Task: estimate the r²SCAN result for GdTaON2 [Pna21].
Answer: formation energy -2.19 eV per atom

Task: estimate the HSE result for Cs2MgTiTe4 [C2/c].
Answer: theoretical least direct gap 1.84 eV and theoretical band gap with spin-orbit coupling 1.71 eV

Task: estimate the HSE06+D3 result for NF₇C [No. 14].
Answer: magnetic moment 0.00 μB per atom

Task: estimate the strained cells' levels (r2SCAN, without spin-orbit coupling) result for Sn₄CaTe₅ [No. 44] (temperature: 600, bands: hse06, carriers: holes, doping: 19).
Answer: holes' deformation potential 3.7 eV

Task: estimate the r²SCAN result for Nb₂ThCaO₈ [No. 82].
Answer: formation energy -3.39 eV per atom

Q: What does r²SCAN give for V4SiC3 [P63/mmc]?
A: The magnetic moment is 0.00 μB per atom.

Q: What does ensemble Monte Carlo (on r2SCAN's valleys corrected by HSE06, with an input set by hand) give for ordered Hg₀.₅Cd₀.₂₅Zn₀.₂₅Se₀.₂₅S₀.₇₅ [No. 8] (bands: hse06, direction: fastest, kelvin: 300, field: 100, length: 50, deformation: 2) (remark: with an input chosen by hand)?
A: The maximum drift velocity of electrons is 1.90 10⁷ cm/s, the field at which electrons reach 90% of their maximum velocity is 24 kV/cm, the field at the electrons' peak velocity is 32 kV/cm, the fall of the electrons' velocity between the field of its maximum and twice that field is 29 %, the drift velocity of electrons at 100 kV/cm is 1.02 10⁷ cm/s and the mean energy of electrons at 100 kV/cm is 1.030 eV.

Q: What does linear response in r2SCAN give for LiC₅ [No. 12] (spin-orbit: if heavy)?
A: The electron-phonon coupling λ is 0.42.

Task: estimate the DD-RSH-CAM with spin-orbit coupling result for ordered Ga₀.₅Al₀.₅Sb [No. 122].
Answer: theoretical band gap 1.25 eV

Q: What does anisotropic Eliashberg theory in r2SCAN give for Be₇Pd₄Si [No. 164] (spin-orbit: if heavy)?
A: The superconducting temperature by anisotropic Eliashberg theory in r2SCAN, with any correction for spin-orbit coupling is 1.3 K.

Q: What does Boltzmann equation in r2SCAN+U, with Ta's mass set to 51 give for trirutile VTa₂O₆ (temperature: 300, grain: 50, mass of: Ta, mass: 51.0) (remark: without scattering by spins)?
A: The mean lattice thermal conductivity at 300 K by the Boltzmann equation in r2SCAN+U, with one element's mass changed is 11.11 W/(m K), the lattice thermal conductivity in its best direction at 300 K by the Boltzmann equation in r2SCAN+U, with one element's mass changed is 11.30 W/(m K), the lattice thermal conductivity in its worst direction at 300 K by the Boltzmann equation in r2SCAN+U, with one element's mass changed is 10.73 W/(m K), the ratio of the best direction's lattice thermal conductivity to the worst's at 300 K by the Boltzmann equation in r2SCAN+U, with one element's mass changed is 1.05, the mean lattice thermal conductivity with one isotope of each element at 300 K by the Boltzmann equation in r2SCAN+U, with one element's mass changed is 11.13 W/(m K) and the lattice thermal conductivity along a at 300 K by the Boltzmann equation in r2SCAN+U, with one element's mass changed is 11.30 W/(m K).

Q: What does r²SCAN give for Ga₅Mg₂Ba₂LiN₈ [No. 10]?
A: The volume is 13.0 Å³ per atom.

Q: What does r²SCAN give for Ga₂FeN₃ [No. 36]?
A: The bulk modulus is 190 GPa.

Q: What does r2SCAN+rVV10 give for AgCuLi₄Sb₂ [No. 122]?
A: The formation energy is -0.48 eV per atom.

Q: What does r²SCAN give for RbCu3O2 [P-3m1]?
A: The formation energy is -0.79 eV per atom.

Q: What does r²SCAN give for BiF₃ [No. 167]?
A: The volume is 23.1 Å³ per atom.
Measurements on BiF3 (Fm-3m) find a volume of 12.10 Å³/atom (295 K, diffraction).

Q: What does r²SCAN give for PtMnSi [No. 216]?
A: The bulk modulus is 140 GPa.

Q: What does r2SCAN, from the elastic constants give for Li2Ca8O9 [R-3m]?
A: The longitudinal sound speed of a polycrystal is 8.24 km/s, the shear sound speed of a polycrystal is 4.98 km/s and the Debye temperature from the elastic constants is 698 K.

Task: estimate the r2SCAN+U+rVV10 result for SrNiO3 [C2/c].
Answer: theoretical least direct gap 1.16 eV

Q: What does r²SCAN give for CoMnSi₄ [No. 64]?
A: The formation energy is -0.30 eV per atom.

Task: estimate the a thermal average over PBEsol's bands (fitted to HSE06's) result for BiPrO₃ [No. 161].
Answer: electrons' conductivity mass on HSE06's bands 1.125 mₑ

Task: estimate the HSE result for MgNi3O4 [I4/mmm].
Answer: free path beyond which half of the heat is carried at 300 K by the Boltzmann equation in HSE06 634.8 nm and share of the heat-carrying phonons' scattering that is by four-phonon collisions at 300 K by the Boltzmann equation in HSE06 7.2 %

Q: What does r²SCAN give for the LaSiP₂F(1 1 0) surface [No. 29]?
A: The surface energy is 0.66 J/m².

Task: estimate the r²SCAN result for Sc₃O₂S₂ [No. 187].
Answer: volume 14.8 Å³ per atom